DFT results

CNNb2 (R-3m) | PBE | density of states within about 0.4 eV of the Fermi energy: 0.423 states/eV per atom
GeSe (F-43m) | rev-vdW-DF2 | density of states within about 0.4 eV of the Fermi energy: 0.241 states/eV per atom | energy relative to the rock-salt phase: 297.8 meV/atom
NbMnIrNi (Pmm2), -0.5% uniaxial strain along [100] | PBEsol | density of states within about 0.4 eV of the Fermi energy: 0.955 states/eV per atom | largest atomic spin magnetic moment: 2.620 μ_B | ΔE vs. the undeformed cell: 0.358 meV/atom | σ_uniaxial (tensile > 0): -1.359 GPa
PdTe (P42/m) | r2SCAN | density of states within about 0.4 eV of the Fermi energy: 0.242 states/eV per atom
CoCu2SnTe4 (C2) | PBEsol | density of states within about 0.4 eV of the Fermi energy: 0.572 states/eV per atom | largest atomic spin magnetic moment: 1.682 μ_B
MoTaW12 (P-1) | PBE | density of states within about 0.4 eV of the Fermi energy: 0.436 states/eV per atom
C2Ge4Si5Zr (Pm) | optB88-vdW (remark: doubtful) | density of states within about 0.4 eV of the Fermi energy: 0.152 states/eV per atom
Ru6Ta5Ti (P2/m), at 6 GPa | PBE | density of states within about 0.4 eV of the Fermi energy: 0.611 states/eV per atom
CuAu-I-type MnPt | PBEsol | density of states within about 0.4 eV of the Fermi energy: 0.591 states/eV per atom | largest atomic spin magnetic moment: 3.444 μ_B [expt.: ordered moment = 4.3 μB (powder, for Mn, 295 K, neutron diffraction)]
FeSb (Cmcm), -0.8% biaxial strain in the (001) plane | PBEsol | density of states within about 0.4 eV of the Fermi energy: 0.836 states/eV per atom | largest atomic spin magnetic moment: 1.394 μ_B | ΔE vs. the undeformed cell: 1.546 meV/atom | average in-plane stress (σxx + σyy)/2 (tensile > 0): -1.812 GPa
ZrV3O8 (P-4m2) | PBEsol | density of states within about 0.4 eV of the Fermi energy: 0.530 states/eV per atom | spin polarization P close to the Fermi level: 92.99 % | largest atomic spin magnetic moment: 1.077 μ_B
Al9NiTaTi (Fmm2), on the lattice of TiTaNbAl9 | revTPSS | density of states within about 0.4 eV of the Fermi energy: 0.499 states/eV per atom
Mo3S6Se2Ta (P3m1), -4.5% biaxial strain in the (0001) plane | PBE | density of states within about 0.4 eV of the Fermi energy: 0.191 states/eV per atom
Zr2GaSi3 (C2/m) | WC | density of states within about 0.4 eV of the Fermi energy: 0.293 states/eV per atom
Co2CrP2Re (Pmn2_1) | PBE (remark: doubtful: the average over energy may be far from the value at the Fermi level itself, and can even change the other way) | density of states within about 0.4 eV of the Fermi energy: 0.796 states/eV per atom
Ge4Ni7PdSi4 (Pm), +2.25% biaxial strain in the (001) plane | PBE | density of states within about 0.4 eV of the Fermi energy: 0.352 states/eV per atom | average in-plane stress (σxx + σyy)/2 (tensile > 0): 3.374 GPa